With SevenNet-l3i5 (machine-learned potential), we obtain for MgY$_2$S$_3$ (magnesium yttrium sulfide) [#164] (remark: without LO-TO splitting) a maximum zone-center phonon frequency (no LO-TO splitting) of 297 cm⁻¹.
Calculations on Zr$_2$Mo$_2$CN [#10] with SevenNet-0 (machine-learned potential) (remark: without LO-TO splitting) yield a maximum zone-center phonon frequency (no LO-TO splitting) of 638 cm⁻¹.
Calculations on PdB (palladium boride) [#164] with PET-OMAD-S (machine-learned potential) (remark: without LO-TO splitting) yield a maximum zone-center phonon frequency (no LO-TO splitting) of 602 cm⁻¹.
With GGA-PBEsol, we obtain for MgHgSe$_2$ (magnesium mercury selenide) [#12] (remark: without LO-TO splitting) a maximum zone-center phonon frequency (no LO-TO splitting) of 254 cm⁻¹.
With HISS, we obtain for Y$_2$AlSi$_2$ (yttrium aluminum silicide) [#71] ((001) in-plane biaxial strain of -0.5%) (remark: without LO-TO splitting) a maximum zone-center phonon frequency (no LO-TO splitting) of 411 cm⁻¹.
With HSE, we obtain for Ni2CuAl [I4/mmm] (+0.5% biaxial strain in the (001) plane) (remark: without LO-TO splitting) a maximum zone-center phonon frequency (no LO-TO splitting) of 316 cm⁻¹.
Calculations on HgMg$_5$S$_4$Te$_2$ [#146] with HISS (remark: without LO-TO splitting) yield a maximum zone-center phonon frequency (no LO-TO splitting) of 355 cm⁻¹.
Calculations on LuTiN$_2$ (lutetium titanium nitride) [#166] (at the lattice parameters of YTiN$_2$) with PET-MAD-S 1.6 (machine-learned potential) (remark: without LO-TO splitting) yield a maximum zone-center phonon frequency (no LO-TO splitting) of 605 cm⁻¹.
With GGA-PBEsol, we obtain for GeTiO$_4$ [#9] ((100) in-plane biaxial strain of -2%) (remark: without LO-TO splitting) a maximum zone-center phonon frequency (no LO-TO splitting) of 1004 cm⁻¹.
With GGA-PBEsol, we obtain for RbO$_2$Cl [#63] ((001) in-plane biaxial strain of -1%) (remark: without LO-TO splitting) a maximum zone-center phonon frequency (no LO-TO splitting) of 822 cm⁻¹.
With PET-OMat-S (machine-learned potential), we obtain for PtCuSbS$_2$ [#36] (remark: without LO-TO splitting) a maximum zone-center phonon frequency (no LO-TO splitting) of 325 cm⁻¹.
Calculations on Cu$_2$Tl$_2$Se$_3$S [#5] (at a pressure of 4 GPa) with GGA-PBEsol (remark: without LO-TO splitting) yield a maximum zone-center phonon frequency (no LO-TO splitting) of 335 cm⁻¹.
With GGA-PBEsol, we obtain for Ba$_2$TiSnO$_6$ (barium titanium tin oxide) [#225] (remark: without LO-TO splitting) a maximum zone-center phonon frequency (no LO-TO splitting) of 751 cm⁻¹.
Calculations on Na2LaTlI6 [R3] with GGA-PBEsol (remark: without LO-TO splitting) yield a maximum zone-center phonon frequency (no LO-TO splitting) of 146 cm⁻¹.
Calculations on Pt2AgCu5 [P4/mmm] with PET-OMat-S (machine-learned potential) (remark: without LO-TO splitting) yield a maximum zone-center phonon frequency (no LO-TO splitting) of 216 cm⁻¹.
Calculations on the Sc-Ir-Ni-In compound ScIrNiIn [#216] with r²SCAN (remark: without LO-TO splitting) yield a maximum zone-center phonon frequency (no LO-TO splitting) of 247 cm⁻¹.
With r²SCAN, we obtain for the Pd-Cu-In-Sn compound Pd$_2$Cu$_2$InSn [#107] ((110) in-plane biaxial strain of +1.6%) (remark: without LO-TO splitting) a maximum zone-center phonon frequency (no LO-TO splitting) of 199 cm⁻¹.
With DFT-LDA, we obtain for CsRbK$_2$OI$_2$ [#107] (remark: without LO-TO splitting) a maximum zone-center phonon frequency (no LO-TO splitting) of 277 cm⁻¹.
Calculations on the Cu-Ag compound CuAg [#141] with HSE12s (remark: without LO-TO splitting) yield a maximum zone-center phonon frequency (no LO-TO splitting) of 181 cm⁻¹.
Calculations on YTiN$_2$ (yttrium titanium nitride) [#166] with PET-OMat-S (machine-learned potential) (remark: without LO-TO splitting) yield a maximum zone-center phonon frequency (no LO-TO splitting) of 560 cm⁻¹.
With r²SCAN, we obtain for TiSe$_2$ (titanium selenide) [#60] ((001) biaxial strain, ε$_∥$ = -2.4%, ε$_⊥$ = 0) (remark: without LO-TO splitting) a maximum zone-center phonon frequency (no LO-TO splitting) of 328 cm⁻¹.
Calculations on Ga$_3$AlN$_2$P$_2$ [#8] (uniaxial strain ε = +0.75% along [010]) with r²SCAN (remark: without LO-TO splitting) yield a maximum zone-center phonon frequency (no LO-TO splitting) of 572 cm⁻¹.
Calculations on the In-Sn compound In$_3$Sn$_2$ [#164] with HSE03 (remark: without LO-TO splitting) yield a maximum zone-center phonon frequency (no LO-TO splitting) of 120 cm⁻¹.
With HSE06+D3, we obtain for GaS (gallium sulfide) [#166] (remark: without LO-TO splitting) a maximum zone-center phonon frequency (no LO-TO splitting) of 371 cm⁻¹. As measured, GaS (3R rhombohedral R-3m) has a highest zone-centre phonon of 362 cm⁻¹ (film, Raman).